First-principles data

PET-OMat-S (machine-learned potential) predicts that BaMnSbBi (space group I4/mmm) has a volume of 32 Å³ per atom.
DFT (PBE) gives Mg$_{4}$Co$_{3}$Ni$_{5}$ (space group P6$_{3}$/mmc) a volume of 13 Å³ per atom.
DFT (PBEsol) predicts that Nb$_{3}$WMo$_{3}$ (space group R3m) (+1% biaxial strain in the (0001) plane) has a volume of 17 Å³ per atom.
PET-OMat-S (machine-learned potential) predicts that rock-salt AgF (space group Fm$\bar{3}$m) has a volume of 16 Å³ per atom. As measured, it has a volume of 14.89 Å³/atom (diffraction).
EAM (force field) gives Ta$_{2}$W$_{3}$ (space group Fmmm) a volume of 17 Å³ per atom.
r2SCAN meta-GGA gives NbSi$_{3}$C$_{4}$ (space group P3m1) a volume of 11 Å³ per atom.
DFT (PBE) gives PbHg$_{4}$Se$_{5}$ (space group I4/mmm) (at 3 GPa) a volume of 24 Å³ per atom.
MACE-MPA-0 (machine-learned potential) predicts that RbLaHf$_{2}$O$_{6}$ (space group P4/mmm) has a volume of 14 Å³ per atom.
DFT-LDA predicts that zinc-blende ZnS has a volume of 19 Å³ per atom. Measurements on it find a volume of 19.78 Å³/atom (diffraction).
DFT (PBE) gives KLaCrO$_{4}$ (space group Cmmm) (spins ferromagnetic) a volume of 13 Å³ per atom.
DFT (PBEsol) predicts that ordered GeZr$_{0.5}$Ti$_{0.5}$O$_{3}$ (space group P4mm) has a volume of 13 Å³ per atom.
DFT (PBE) predicts that ordered Hf$_{0.2}$Zr$_{0.8}$O$_{2}$ (space group I4/m) has a volume of 11 Å³ per atom.
DFT (PBE) predicts that Ni$_{2}$InBi (space group P4mm) (at 4 GPa) has a volume of 18 Å³ per atom.
PBE+SOC predicts that SnHgSeTe (space group Pmm2) has a volume of 30 Å³ per atom.
DFT (PBEsol) gives LaTiO$_{2}$Te (space group P4/mmm) a volume of 18 Å³ per atom.
PBE+U predicts that V$_{2}$O$_{5}$ (space group C2/m) (remark: doubtful: it relaxed to a cell whose proportions differ from the given one's by over 8%) has a volume of 14 Å³ per atom. Measurements on it find a volume of 12.42 Å³/atom (diffraction).
rev-vdW-DF2 predicts that PtMoSe$_{2}$Te$_{2}$ (space group P3m1) has a volume of 23 Å³ per atom.
DFT (PBEsol) gives HfTaNb$_{2}$N$_{4}$ (space group P3m1) a volume of 11 Å³ per atom.
r2SCAN meta-GGA gives Sc2InN3 (space group C2/m) (C2/m order with 44% unlike pairs) a volume of 12 Å³ per atom.
PET-OMat-S (machine-learned potential) predicts that TaNbO$_{5}$ (space group P2$_{1}$/m) (+2.4% uniaxial strain along [010]) has a volume of 15 Å³ per atom.
r2SCAN meta-GGA predicts that H$_{2}$TeO$_{3}$ (space group P1) has a volume of 11 Å³ per atom.
DFT (PBE) gives ScIn2AlN4 (space group C2) a volume of 12 Å³ per atom.
Stillinger-Weber (force field) gives Zn2SSe (space group P3m1) (+2% uniaxial strain along [11-20]) a volume of 22 Å³ per atom.
DFT (PBE) gives HfGeO$_{4}$ (space group Pmn2$_{1}$) a volume of 11 Å³ per atom. As measured, HfGeO4 (I41/a) has a volume of 10.34 Å³/atom (diffraction).